First-principles data

Compound & Symmetry & System & Functional & Remark & Result & lab value \\
\hline
MgScZn3 & Cmcm & (001) surface, thickness t = 8.7 Å & r²SCAN+rVV10 & - & specific surface energy 1.55 J m-2 & - \\
InBiSe2 & R3m & (11-20) surface, thickness t = 8.4 Å & DFT-HSE06 & - & calculated VBM–CBM gap 1.73 eV & - \\
scheelite-type LuPO4 & - & (001) surface, thickness t = 5.5 Å & HISS & - & calculated Eg (direct) 7.374 eV & bulk LuPO4 (I41/amd): band gap = 8.3 eV \\
PtNi2Cu3 & P-6m2 & (11-20) surface, thickness t = 7.7 Å & HISS & doubtful: it includes the strain energy of another functional's geometry & specific surface energy 0.51 J m-2 & - \\
HfZr4C4N & I4/mmm & (110) surface, 9.3 Å film & r²SCAN+D3(BJ)+SOC & - & density of states N(E) averaged over approximately EF ± 0.2 eV 0.157 states/eV per atom & - \\
ordered Sb2Se0.25S1.25Te1.5 & Cm & - & rev-vdW-DF2 & - & average nearest-neighbor distance around Se (CN = 3) 2.848 angstrom; average nearest-neighbor distance around S (CN = 3) 2.729 angstrom & - \\
La3RhAl3Sn2 & P-62m & (10-10) surface, thickness t = 6.4 Å & DFT-r2SCAN & - & specific surface energy 0.88 J m-2 & - \\
alpha-CuGaO2 & - & zirconium on the copper site, doped with 25% zirconium & PBEsol+U & doubtful: the moment doesn't fit the electron count, so bands are partly filled on this k-mesh & M_tot per cell 1.12 μ_B; largest atomic spin magnetic moment 0.511 μ_B & - \\
FrNa2P & Pmmn & (100) surface, 7.4 Å film & DFT-r2SCAN & - & avg. NN distance rNN 3.055 angstrom; slab thickness d between the centres of the outermost atoms 6.492 angstrom; shortest nearest-neighbor distance 2.768 angstrom & - \\
B2 NiMn & - & tungsten on the manganese site, doped with 6.25% tungsten & DFT-r2SCAN & - & unit-cell parameter a 2.925 angstrom; average bond length at the dopant site (8 nearest neighbors) 2.524 angstrom; relative change in volume per atom 0.603 % & - \\
anticotunnite Li2O & - & phosphorus on the oxygen site, doped with 25% phosphorus & DFT-HSE06 & - & calculated energy gap between occupied and unoccupied states 0.000 eV & - \\
RbKCl2 & Fm-3m & (110) surface, 10.8 Å film & DFT-PBEsol & - & specific surface energy 0.19 J m-2 & - \\
PdNi2Ge2 & Pm & (010) surface, 12.9 Å film & DFT-HSE06 & doubtful: it includes the strain energy of another functional's geometry & specific surface energy 1.49 J m-2 & - \\
CuBS2 & I-42d & tellurium on the copper site, 1 of 8 replaced & MS1 & doubtful & calculated width of the largest electronic gap close to EF 0.590 eV & CuBS2 (I-42d): optical gap = 3.61 eV (at an unstated temperature, by diffuse reflectance, on a powder) \\
WPtAu & P4/nmm & (100) surface, 6.9 Å film & DFT-r2SCAN & - & avg. NN distance rNN 2.683 angstrom; slab thickness d between the centres of the outermost atoms 5.553 angstrom; shortest nearest-neighbor distance 2.580 angstrom & - \\
Ga7AlTe4Se4 & P3m1 & neutral Se-on-Ga antisite (site 6 of 7), 48-atom cell & HSE06+D3(BJ) & - & calculated width of the largest electronic gap close to EF 0.401 eV; calculated energy gap between occupied and unoccupied states 0.401 eV; M_tot per cell 1 μ_B; largest atomic spin magnetic moment 0.179 μ_B & - \\